Crystal  Space group  Case  Functional  Remark  Computed energy band gap [eV]  lab value
calcium silicon nitride  No. 61  geometry optimized with r2SCAN  CAM-B3LYP  -  7.85  optical gap 4.16 eV (orthorhombic, powder, diffuse reflection spectrum)
Ba3NiSb2O9  No. 186  -  DFT-PBEsol  -  0.24  -
green phase BaTm2CuO5  -  -  revPBE  4f levels left out  0.86  -
cesium mercury selenide (Cs2HgSe2)  No. 55  lattice parameters and atomic positions from r2SCAN+rVV10  HSE06 with spin-orbit coupling  -  2.75  optical gap 3.0 eV (at an unstated temperature, by diffuse reflectance, on a powder)
thorium oxytelluride  No. 129  geometry optimized with r2SCAN  DD-RSH-CAM with spin-orbit coupling  it relaxed far from the starting structure  1.22  optical gap 1.45 eV (at an unstated temperature, by optical absorption, on a single crystal)
2H-zinc(II) sulfide  -  geometry optimized with r2SCAN  CAM-B3LYP  -  6.15  band gap 3.91 eV (2H, 2 K, gap at Gamma)
jeppeite (potassium hexatitanate)  -  geometry optimized with r2SCAN  DD-RSH-CAM  -  5.85  band gap 3.5 eV (powder)
α-NaFeO2-type KBiSe2  -  lattice parameters and atomic positions from r2SCAN+rVV10  DFT-HSE06  -  1.75  band gap 1.09 eV (powder, diffuse reflectance)
PdSe  P42/mbc  -  DFT-PBE  -  0.18  PdSe (B34, P42/m): band gap 0.2 eV (polycrystal, thermal gap, n-type)
PbVO2(SeO3)F  No. 61  geometry optimized with r2SCAN  DFT-HSE06  -  4.07  PbVO2(SeO3)F (orthorhombic): band gap 2.69 eV
cadmium(II) chloride  No. 166  lattice parameters and atomic positions from r2SCAN+rVV10  G0W0@r²SCAN, plus r²SCAN's shift by spin-orbit coupling  -  5.93  band gap 6.4 eV (single crystal, near-normal-incidence reflectance)
Li2In2GeSe6  No. 9  lattice parameters and atomic positions from r2SCAN+rVV10  DD-RSH-CAM with spin-orbit coupling  -  2.60  band gap 2.3 eV (powder)
cubic magnesium germanide  -  geometry optimized with r2SCAN  HLE17  -  0.73  band gap 0.57 eV (optical indirect gap)
bismuth tantalate  No. 52  geometry optimized with r2SCAN  PBEsol with its own U and V  -  3.13  BiTaO4 (phase not stated): band gap 2.7 eV
powellite (calcium molybdate)  -  -  PBE0  -  5.84  band gap 3.79 eV (tetragonal scheelite, powder, UV-vis diffuse reflectance)
livingstonite HgSb4S8  -  lattice parameters and atomic positions from r2SCAN+rVV10  HSE06 with spin-orbit coupling  -  1.70  band gap 1.6 eV (295 K, p-type)
Na6Si3OS8  P21/c  -  optB86b-vdW  -  3.46  Na6Si3OS8 (monoclinic): band gap 3.57 eV
gray tin (tin)  -  -  HSE06, corrected for spin-orbit coupling  -  0.00  band gap 0.0 eV (α, 300 K)
indium(III) hydroxide  No. 148  geometry optimized with r2SCAN  GLLB-SC  -  5.39  In(OH)3 (Im-3): band gap 5.17 eV
Pb2Nb2O3(SeO3)4  No. 15  geometry optimized with r2SCAN  G0W0@HSE06  -  4.93  Pb2Nb2O3(SeO3)4 (monoclinic): band gap 3.15 eV
EuO  Fm-3m  -  HSE06+D3  -  0.00  optical gap 1.11 eV (rock-salt, 300 K)
Ag5SbS4  No. 36  -  r²SCAN0  -  2.52  band gap 1.6 eV (stephanite)
orthorhombic LaInO3  Pnma  -  r²SCAN+rVV10  -  3.54  -
scheelite-type NaIO4  I41/a  -  DFT-PBEsol  -  1.89  -